Calculated properties

triclinic La4Cu6MnS10 in P-1, #2
functional: PBE0
mean atomic volume: 19.5 A^3/atom
observed: volume 19.36 Å³/atom (diffraction)

orthorhombic Cs2HgSn3Se8 in P2_12_12_1, #19
functional: PBEsol
mean atomic volume: 32.9 A^3/atom
observed: volume 33.20 Å³/atom (293 K, diffraction)

orthorhombic Cu2CdSiS4 in Pmn2_1, #31
functional: PBE0
mean atomic volume: 19.4 A^3/atom
observed: volume 19.24 Å³/atom (diffraction)

hydrophilite (CaCl2)
functional: PBEsol
mean atomic volume: 27.3 A^3/atom
observed: volume 28.09 Å³/atom (diffraction)